Simulation summary

1. Cu4GaTaO8 [I-4m2]: HSEsol maximum atom-resolved spin moment 0.729 μ_B
2. GdTi4Cu8 [I4/mmm]: PBE+U maximum atom-resolved spin moment 7.000 μ_B
3. Mn2Co2N [Cmmm]: HSE06 maximum atom-resolved spin moment 2.875 μ_B
4. CdFe2O4 [I41/amd], sheared by +1.5% between the [110] and [001] axes: r2SCAN maximum atom-resolved spin moment 4.081 μ_B, E_strain 0.602 meV atom⁻¹, shear stress component 1.055 GPa
5. BaMnO3 [P63mc], biaxially strained by +1.5% in the (0001) plane: WC maximum atom-resolved spin moment 2.704 μ_B [observed: unstrained BaMnO3 (hexagonal, P63/mmc): ordered moment 3 μB (for Mn, 1.8 K)]
6. Y6Co2In [Immm]: PBE maximum atom-resolved spin moment 0.000 μ_B
7. CaCoMnO4 [Pnma]: r2SCAN maximum atom-resolved spin moment 3.590 μ_B
8. Eu2CdB2O6 [C2/m]: PBE+U maximum atom-resolved spin moment 6.740 μ_B
9. SrLaCoO4 [Cmcm]: PBE (remark: doubtful) maximum atom-resolved spin moment 1.049 μ_B
10. Ni3TeO6 [R3]: PBE maximum atom-resolved spin moment 1.541 μ_B [observed: ordered moment 2.03 μB (for Ni, neutron powder diffraction)]
11. FeNiO2 [C2/m], -2.25% [010] uniaxial strain: PBEsol maximum atom-resolved spin moment 3.285 μ_B, E_strain 1.733 meV atom⁻¹, stress along the uniaxial loading direction (positive for tension) -3.103 GPa
12. Li2EuTa2O7 [I4/mmm]: PBE+U maximum atom-resolved spin moment 6.710 μ_B